* GaAl2B2P5 (#8), ε_[010] = +4.5%, uniaxial: rSCAN calculated Eg^dir 1.009 eV
* alpha-Bi2SeO5 (#39), -0.8% (100) biaxial strain: r2SCAN+D3(BJ) calculated Eg^dir 3.379 eV
* La2Mn2O3Se2 (I4/mmm): PBEsol (remark: doubtful: the gap is so narrow that the bands may be crossed or inverted) calculated Eg^dir 0.291 eV
* Ca4S3Se (#123), at p = 0.5 GPa: HISS calculated Eg^dir 3.689 eV
* YLaCN2O2 (#156): r2SCAN calculated Eg^dir 4.296 eV
* orthorhombic AlYO3, at p = 6 GPa: HSE06 calculated Eg^dir 7.417 eV
* TiS2 (#186): rVV10 (remark: doubtful: the gap is so narrow that the bands may be crossed or inverted) calculated Eg^dir 0.406 eV
* HgMgS2 (#115): PBEsol+D3(BJ) calculated Eg^dir 0.999 eV
* Cs2RbAlF6 (Fm-3m): DD-r2SCANH calculated Eg^dir 12.45 eV
* SrGeP2O8 (C2/m), +1% uniaxial strain along [010]: r2SCAN+D3(BJ)-ATM calculated Eg^dir 5.367 eV
* MgCa2H6 (#164): DSH calculated Eg^dir 4.430 eV
* wurtzite InN (P63mc), +1.8% shear strain between [1-100] and [11-20]: revM06 calculated Eg^dir 2.215 eV [lab value: unstrained InN (wurtzite, P63mc): band gap = 0.7 eV (298 K, approximate)]
* InGaMgSe2Te2 (#5): vdW-DF calculated Eg^dir 0.944 eV
* ZrSe2I2 (#12), biaxially strained by +2% in the (001) plane, cell otherwise fixed: GW (G0W0 from r2SCAN) calculated Eg^dir 2.392 eV
* Ga4Al3NAs6 (R3m), on the lattice of Ga4Al3NP6: r2SCAN+D3(BJ) calculated Eg^dir 0.365 eV
* powellite (MoCaO4): HSE06 calculated Eg^dir 4.885 eV [lab value: band gap = 4.76 eV (single crystal, optical absorption edge)]
* BeMgSi2P4 (I-4): PBEsol calculated Eg^dir 1.148 eV
* TlScF6 (R-3), at 20 GPa: PBEsol calculated Eg^dir 4.186 eV
* Ga4SrS7 (#15): HSE06 calculated Eg^dir 2.910 eV
* HfGa2MgO6 (#146): SCAN calculated Eg^dir 4.341 eV
* Zn2Ge2P3Sb (#5), -3.6% strain along the [010] axis, no transverse cell relaxation: DD-r2SCANH calculated Eg^dir 1.393 eV
* T-NbYO4: HSE06 calculated Eg^dir 5.750 eV [lab value: NbYO4 (C2/c): band gap = 4.1 eV]
* Bi2SrO6 (#162): PBEsol+D3(BJ) calculated Eg^dir 1.083 eV
* SiC (#24), at p = 15 GPa: HSEsol (remark: doubtful: the k-points may have missed a band edge, or a crossing of bands) calculated Eg^dir 0.156 eV [lab value: SiC (cubic, F-43m) at ambient pressure: smallest direct gap = 6.0 eV (300 K)]
* Pb6SSe5 (#12), +1% (100) biaxial strain: TPSS calculated Eg^dir 0.438 eV
* In2O3 (#58): HSE06 calculated Eg^dir 2.397 eV [lab value: In2O3 (cubic bixbyite, Ia-3): band gap = 2.7 eV (single crystal, photoemission)]
* famatinite Cu3SbS4, ε_[100] = -1%, uniaxial: HSE06 (remark: doubtful) calculated Eg^dir 0.798 eV [lab value: unstrained Cu3SbS4 (famatinite, I-42m): band gap = 0.74 eV (298 K)]
* rock-salt SrO (Fm-3m), at 4 GPa: GW (G0W0 from LDA) calculated Eg^dir 5.428 eV [lab value: SrO (NaCl type, Fm-3m) at ambient pressure: smallest direct gap = 5.79 eV (single crystal, 2 K, direct gap at X point)]
* WBi2O6 (#41), at p = 6 GPa: DD-PBE0+SOC calculated Eg^dir 2.983 eV
* AuLi3Se2 (#167): PBEsol+D3(BJ) calculated Eg^dir 2.160 eV
* GaAl3P2As2 (#38), ε_[100] = -0.8%, uniaxial: HISS calculated Eg^dir 2.416 eV
* Sr2CN2F2 (#164): HISS calculated Eg^dir 5.585 eV, Hill-averaged shear modulus GH 20.98 GPa, E_Hill 57.04 GPa, c11 101.0 GPa, c12 42.16 GPa, c13 49.89 GPa